Calculated properties

WTi2S5Te (P3m1)
functional: rVV10
density of states within about 0.2 eV of the Fermi level: 0.642 states/eV per atom
largest spin moment on one atom: 0.065 μB

CaPt3B (P4mm), on the lattice of LaPt3B
functional: BEEF-vdW
density of states within about 0.2 eV of the Fermi level: 0.365 states/eV per atom

Co4HfNbSi4 (Cmmm), uniaxial strain ∥ [100]: +1.6%
functional: DFT-r2SCAN
density of states within about 0.2 eV of the Fermi level: 0.434 states/eV per atom
energy relative to the unstrained cell: 3.481 meV/atom
uniaxial stress, positive in tension: 5.263 GPa

La3Ag (P4/mmm), lattice fixed to that of La3Cu
functional: DFT (LDA)
density of states within about 0.2 eV of the Fermi level: 1.283 states/eV per atom
mean Fermi velocity: 3.431 10⁵ m/s

HfCdNAs (R-3m)
functional: PBEsol+SOC
density of states within about 0.2 eV of the Fermi level: 0.390 states/eV per atom

Pt2CuB (P-3m1), lattice fixed to that of Pt2AgB
functional: DFT-r2SCAN
density of states within about 0.2 eV of the Fermi level: 0.255 states/eV per atom
mean Fermi velocity: 6.778 10⁵ m/s
Drude plasma energy (mean over directions): 5.057 eV
Drude plasma energy (in the basal plane): 4.701 eV
Drude plasma energy (along c): 5.702 eV
resistivity times mean free path, ρλ (mean over directions): 14.95 10⁻¹⁶ Ω m²

In3AlP3N (Pmm2)
functional: DFT (LDA)
density of states within about 0.2 eV of the Fermi level: 0.037 states/eV per atom

Ta3Mo5 (P-4m2)
functional: DFT (LDA)
density of states within about 0.2 eV of the Fermi level: 0.542 states/eV per atom

TiAl3-type Pd3In (I4/mmm)
functional: DFT-r2SCAN
density of states within about 0.2 eV of the Fermi level: 0.365 states/eV per atom
mean Fermi velocity: 7.200 10⁵ m/s

La2Rh2Ag (P2/m), (001) in-plane biaxial strain of -1.2%
functional: DFT-r2SCAN
density of states within about 0.2 eV of the Fermi level: 0.507 states/eV per atom
energy relative to the unstrained cell: 3.400 meV/atom
mean in-plane stress, positive in tension: -2.061 GPa

PtNiGe (P4/nmm)
functional: AM05
density of states within about 0.2 eV of the Fermi level: 0.156 states/eV per atom

Hf2V2CN3 (Cmmm)
functional: r2SCAN+rVV10
density of states within about 0.2 eV of the Fermi level: 0.477 states/eV per atom

CaTiIr2 (P4/mmm)
functional: MS2
density of states within about 0.2 eV of the Fermi level: 0.394 states/eV per atom

HfZr3CN2 (Imm2), lattice fixed to that of HfNb3CN2
functional: HSE03+SOC
density of states within about 0.2 eV of the Fermi level: 0.531 states/eV per atom

Co2FeAl (P4/mmm)
functional: r2SCAN+rVV10
density of states within about 0.2 eV of the Fermi level: 0.234 states/eV per atom
mean Fermi velocity: 5.683 10⁵ m/s
spin polarisation near the Fermi level: 57.59 %
largest spin moment on one atom: 2.933 μB
experiment: CoFe0.5Al0.5 (Pm-3m): ordered moment 2.68 μB (film, 10 nm, for Fe, 300 K, XMCD sum rules)

Fe3Ga (Immm), uniaxial strain ∥ [010]: +2%
functional: TM
density of states within about 0.2 eV of the Fermi level: 0.532 states/eV per atom
mean Fermi velocity: 4.049 10⁵ m/s
spin polarisation near the Fermi level: -18.98 %
largest spin moment on one atom: 2.428 μB
experiment: unstrained Fe3Ga (Fm-3m): ordered moment 1.5 μB (for Fe, 298 K, site A)